crystal & space group & system & theory & result & measured \\
\hline
rhombohedral TlBa$_2$AgI$_6$ & R3 & - & PBEsol & calculated smallest valence-to-conduction band gap at the same k-point 2.743 eV & - \\
cubic GaPtHfLi & F$\bar{4}$3m & - & HSE06 & calculated smallest valence-to-conduction band gap at the same k-point 2.596 eV; hole effective mass (harmonic mean over directions) 0.539 mₑ; G$_{Hill}$ 80.72 GPa; VRH Young's modulus 205.3 GPa; elastic tensor component C$_{11}$ 210.4 GPa; elastic tensor component C$_{12}$ 119.8 GPa & - \\
Sr2Ge4Sb3As & Cm & on the lattice of Sr2Sn4Sb3As & N12-SX & calculated smallest valence-to-conduction band gap at the same k-point 0.363 eV & - \\
tetragonal BiBaO$_2$Br & I4mm & - & B3PW91 & calculated smallest valence-to-conduction band gap at the same k-point 3.914 eV & - \\
orthorhombic AgNaSe & Cmme & in the NaAgS lattice & r2SCAN & calculated smallest valence-to-conduction band gap at the same k-point 2.608 eV & - \\
scheelite-type lutetium orthovanadate & - & +2.4% biaxial strain in (110), no Poisson relaxation & MS2 & calculated smallest valence-to-conduction band gap at the same k-point 2.773 eV & unstrained LuVO4 (I41/amd): band gap = 3.79 eV (normal-incidence reflectance maximum) \\
monoclinic Mo$_2$WS$_5$Te & Cm & - & rVV10 & calculated smallest valence-to-conduction band gap at the same k-point 1.387 eV & - \\
orthorhombic scandium(III) sulfide & Immm & in the Sc$_2$Se$_3$ lattice & revPBE0 & calculated smallest valence-to-conduction band gap at the same k-point 3.587 eV & unstrained Sc2S3 (Fddd): band gap = 2.8 eV \\
monoclinic AgBSe$_2$ & Cc & external pressure of 4 GPa & WC & calculated smallest valence-to-conduction band gap at the same k-point 1.102 eV & - \\
beta-silicon nitride & - & +3.38% shear deformation between [0001] and [1$\bar{1}$00] & r2SCAN+D3(BJ) & calculated smallest valence-to-conduction band gap at the same k-point 5.210 eV & unstrained Si3N4 (c (cubic), Fd-3m): band gap = 4.8 eV \\
trigonal zinc selenide & P3m1 & in the ZnS lattice & HSE06 & calculated smallest valence-to-conduction band gap at the same k-point 3.166 eV & unstrained ZnSe (sphalerite, F-43m): band gap = 2.58 eV (at Γ) \\
orthorhombic BiGa$_2$AsO$_8$ & Cmmm & - & revPBE0 & calculated smallest valence-to-conduction band gap at the same k-point 2.149 eV & - \\